DFT results

compound; symmetry; system; theory; result; expt.
C16H4Cl4N4; #2; 2 GPa; HSE06+D3; "lattice constant a 5.625 Å; lattice constant b 6.123 Å; lattice constant c 9.853 Å; density 2.021 g/cm³; mean distance to the nearest neighbour 1.312 Å; shortest distance from H to its first shell of neighbours 1.079 Å"; -
HgMg3S3Te; #160; -; r²SCAN; "elastic constant C33 88.15 GPa; elastic constant C44 13.81 GPa; Poisson's ratio (Hill average) 0.352; longitudinal speed of sound in a polycrystal 4.322 km/s; transverse speed of sound in a polycrystal 2.064 km/s; elastic Debye temperature 234.3 K"; -
Sr2ScRuO6; #123; -; r²SCAN; volume 12.8 Å³ per atom; -
TiAu6Al6; Immm; -; GGA-PBEsol; volume 17.1 Å³ per atom; -
Xe (xenon); #225; initial structure: fcc; HSE06+BSE; "binding energy of the lowest direct exciton 1.586 eV; energy of the lowest bright exciton 5.798 eV; refractive index at 589 nm with excitons 1.600"; "Xe (fcc, Fm-3m): exciton binding energy = 1.02 eV (Wannier series Rydberg from n>1 states; n=1 exciton deviates, exciton series spectra); Xe (solid, Fm-3m): refractive index = 1.443 (at 546.1 nm, solid at the triple point)"
HfZrSi2C4; P3m1; +4.5% biaxial strain in the (0001) plane; MS2; "onset of strong absorption (10 per μm) 1.377 eV; reflectance at 589 nm 26.68 %; refractive index at 589 nm 2.922; extinction coefficient at 589 nm 0.747; refractive index at 193 nm 2.179; extinction coefficient at 193 nm 2.328"; -
Li5NCl2; #71; -; HSE; "density 1.623 g/cm³; mean distance to the nearest neighbour 2.059 Å; lattice constant a 3.777 Å; lattice constant b 5.707 Å; lattice constant c 11.35 Å; mean distance from the Cl site to its 6 nearest neighbours 2.547 Å"; -
C4H12F4O2S2Sn2; P-1; -; r²SCAN+D3(BJ); "lattice constant a 5.572 Å; lattice constant c 7.805 Å; density 2.596 g/cm³; mean distance to the nearest neighbour 1.384 Å; shortest distance from S to its first shell of neighbours 1.536 Å; longest distance from S to its first shell of neighbours 1.536 Å"; a = 5.672, b = 7.76, c = 7.88 Å (single crystal, 100 K, single-crystal X-ray diffraction, on the paper's own axes)